First-principles data

C10H4Sb2S2 [P21/c]
functional: rVV10
V/N: 15.1 Å3/atom

monoclinic Ir₂Co₂PtAl₅ [C2/m]
functional: PET-OMat-S (machine-learned potential)
V/N: 13.2 Å3/atom

cubic MgTaRuCu [F-43m]
functional: r2SCAN
V/N: 15.0 Å3/atom

ZnHfN2 [I41/amd]
functional: r2SCAN
V/N: 11.3 Å3/atom

IrRhZnAl [P42/mmc]
functional: PET-OMAD-S (machine-learned potential)
V/N: 13.2 Å3/atom

tetragonal Ba₂AlO₄ [I4/mmm]
functional: SCAN+rVV10
V/N: 14.4 Å3/atom

monoclinic C₃H₃BrN₂O₃ [P2₁/m], (100) plane strained biaxially by -0.5%
functional: HSE06+D3
V/N: 12.2 Å3/atom

monoclinic C₁₈H₁₀F₂N₂O₄ [P2₁/c]
functional: r2SCAN+D3(BJ)
V/N: 9.6 Å3/atom
experimental value: volume = 10.41 Å³/atom (293 K, diffraction)

monoclinic Mg₄ZnCdO₆ [C2], +2% axial strain in the [010] direction
functional: HSE06
V/N: 10.2 Å3/atom

rhombohedral La₂FeCoO₆ [R-3]
functional: PBEsol
V/N: 11.1 Å3/atom

monoclinic Ti₄CoO₈ [C2/m]
functional: r2SCAN
V/N: 11.1 Å3/atom

monoclinic PbMgSeTe [P2/m]
functional: r2SCAN
V/N: 27.9 Å3/atom

cubic LaCu₅ [F-43m]
functional: r2SCAN+SOC
V/N: 15.2 Å3/atom

RbCdInI4Br2 [C2]
functional: PET-MAD-S 1.6 (machine-learned potential)
V/N: 42.4 Å3/atom

trigonal CoPdAu₂In [P3m1]
functional: r2SCAN
V/N: 18.2 Å3/atom

ferroelectric KH₂PO₄
functional: MACE-MPA-0 (machine-learned potential)
V/N: 12.8 Å3/atom
experimental value: volume = 11.85 Å³/atom (diffraction)

triclinic ordered Zn₀.₈Hg₀.₂Se₀.₂Te₀.₈ [P1]
functional: HSE06
V/N: 28.9 Å3/atom

cubic Ba₂UMnO₆ [Fm-3m]
functional: optB88-vdW+U
remark: doubtful: the cell isn't fully relaxed
V/N: 14.8 Å3/atom

NiAs-type IrSn, at p = 6 GPa
functional: HSE06
V/N: 18.7 Å3/atom
experimental value: IrSn (P63/mmc) at ambient pressure: volume = 19.05 Å³/atom (diffraction)

cubic Li₃AsO₄ [P-43n]
functional: PET-OMAD-S (machine-learned potential)
V/N: 10.3 Å3/atom

rhombohedral CaSn₂Bi₂ [R-3m], (10-10) plane strained biaxially by -1%
functional: PBEsol
V/N: 31.1 Å3/atom

Lu3Cu3SeS5 [P31m]
functional: SevenNet-0 (machine-learned potential)
V/N: 20.1 Å3/atom

cubic BaSrHgSn [F-43m]
functional: LDA
V/N: 32.1 Å3/atom

monoclinic CuSnO₂ [C2/m], (010) plane strained biaxially by -3%
functional: MACE-MPA-0+D3(BJ) (machine-learned potential)
V/N: 16.6 Å3/atom